DFT results

We ran MACE-MPA-0 (machine-learned potential) on CoFeMnNi2 [#6] (periodic 1/1 multilayer) and found that its shear modulus (Hill average) is 82.13 GPa, its Young's modulus (Hill average) is 207.8 GPa, its Poisson's ratio (Hill average) is 0.265, its longitudinal speed of sound in a polycrystal is 5.550 km/s, its transverse speed of sound in a polycrystal is 3.137 km/s and its elastic Debye temperature is 461.2 K.
We ran DFT (r2SCAN) on ThNCl [P4/nmm] and found that its shear modulus (Hill average) is 44.83 GPa, its Young's modulus (Hill average) is 115.2 GPa, its elastic constant C11 is 184.0 GPa, its elastic constant C12 is 61.52 GPa, its elastic constant C13 is 60.56 GPa and its elastic constant C33 is 101.6 GPa.
When zinc-blende GaAs [F-43m] is calculated with DFT-LDA, the shear modulus (Hill average) is 44.44 GPa, the Young's modulus (Hill average) is 111.6 GPa, the elastic constant C11 is 117.1 GPa, the elastic constant C12 is 55.43 GPa, the elastic constant C44 is 56.78 GPa and the Poisson's ratio (Hill average) is 0.255. Experiment gives it a shear modulus of 46.6 GPa, a Young's modulus of 116 GPa, a C11 of 118.8 GPa (single crystal, 300 K), a C12 of 53.76 GPa (300 K), a C44 of 59.44 GPa (β-ZnS type, single crystal, 298 K) and a Poisson's ratio of 0.24.
We ran MACE-MPA-0 (machine-learned potential) on Nb2Re [Fmmm] and found that its shear modulus (Hill average) is 81.69 GPa, its Young's modulus (Hill average) is 222.3 GPa, its highest zone-centre vibration of the computed cell is 224.2 cm⁻¹, its Poisson's ratio (Hill average) is 0.361, its longitudinal speed of sound in a polycrystal is 5.556 km/s and its transverse speed of sound in a polycrystal is 2.594 km/s.
We ran PET-OMAD-S (machine-learned potential) on As2Hg [#98] and found that its shear modulus (Hill average) is 16.94 GPa, its Young's modulus (Hill average) is 44.34 GPa, its elastic constant C11 is 42.87 GPa, its elastic constant C12 is 31.38 GPa, its elastic constant C13 is 34.36 GPa and its elastic constant C33 is 76.46 GPa.
We ran MACE-MPA-0 (machine-learned potential) on AsNbPTa [#31] (periodic 2/2 multilayer) and found that its shear modulus (Hill average) is 113.1 GPa and its Young's modulus (Hill average) is 286.4 GPa.
We ran MACE-MPA-0 (machine-learned potential) on ordered PdGe0.5Si0.5 [#31] and found that its shear modulus (Hill average) is 48.91 GPa and its Young's modulus (Hill average) is 129.7 GPa.
When SnPbGeSi [Pmm2] (1 + 1 superlattice) is calculated with SevenNet-0 (machine-learned potential), the shear modulus (Hill average) is 13.20 GPa, the Young's modulus (Hill average) is 36.45 GPa and the highest zone-centre vibration of the computed cell is 309.4 cm⁻¹.
When Ag4LaTh [#191] (periodic 2/2 multilayer) is calculated with PET-OMat-S (machine-learned potential), the shear modulus (Hill average) is 23.23 GPa, the Young's modulus (Hill average) is 62.17 GPa, the elastic constant C11 is 116.3 GPa, the elastic constant C12 is 66.96 GPa, the elastic constant C13 is 42.77 GPa and the elastic constant C33 is 70.66 GPa.
When Co2Ni2GeSi3 [Pm] is calculated with SevenNet-0 (machine-learned potential), the shear modulus (Hill average) is 44.12 GPa and the Young's modulus (Hill average) is 121.9 GPa.
We ran PET-MAD-S 1.6 (machine-learned potential) on AsCd4Cl2P [#6] (periodic 1/1 multilayer) and found that its shear modulus (Hill average) is 8.62 GPa and its Young's modulus (Hill average) is 23.76 GPa.
When RbCl (rubidium chloride) [#221] is calculated with DFT-LDA, the shear modulus (Hill average) is 15.47 GPa, the Young's modulus (Hill average) is 38.94 GPa, the elastic constant C11 is 52.59 GPa, the elastic constant C12 is 14.07 GPa, the elastic constant C44 is 13.35 GPa and the Poisson's ratio (Hill average) is 0.259. Experimentally, RbCl (Fm-3m) has a shear modulus of 7.4 GPa (polycrystal, 298 K). Experimentally, RbCl (cubic, Fm-3m) has a Young's modulus of 21 GPa (polycrystal, 293 K). Experimentally, RbCl (rock salt, Fm-3m) has a Poisson's ratio of 0.297 (295 K, Hill average from single-crystal stiffnesses, ultrasonic pulse).
We ran EAM (force field) on Fe2Ni2PdPt3 [#25] and found that its shear modulus (Hill average) is 55.41 GPa and its Young's modulus (Hill average) is 152.4 GPa.
We ran SevenNet-l3i5 (machine-learned potential) on CoPdSi2 [#59] and found that its shear modulus (Hill average) is 35.16 GPa, its Young's modulus (Hill average) is 94.26 GPa, its highest zone-centre vibration of the computed cell is 420.3 cm⁻¹, its Poisson's ratio (Hill average) is 0.340, its longitudinal speed of sound in a polycrystal is 4.457 km/s and its transverse speed of sound in a polycrystal is 2.192 km/s.
We ran PET-OMat-S (machine-learned potential) on Fe6NiPt [#123] (periodic 1/1 multilayer) (remark: doubtful: it relaxed to a cell whose proportions differ from the given one's by over 8%) and found that its shear modulus (Hill average) is 49.09 GPa, its Young's modulus (Hill average) is 131.4 GPa, its elastic constant C11 is 187.9 GPa, its elastic constant C12 is 84.92 GPa, its elastic constant C13 is 129.1 GPa and its elastic constant C33 is 159.5 GPa.
We ran SevenNet-l3i5 (machine-learned potential) on Co3Ni [Imm2] and found that its shear modulus (Hill average) is 68.18 GPa, its Young's modulus (Hill average) is 178.2 GPa, its highest zone-centre vibration of the computed cell is 297.1 cm⁻¹, its Poisson's ratio (Hill average) is 0.307, its longitudinal speed of sound in a polycrystal is 5.175 km/s and its transverse speed of sound in a polycrystal is 2.733 km/s.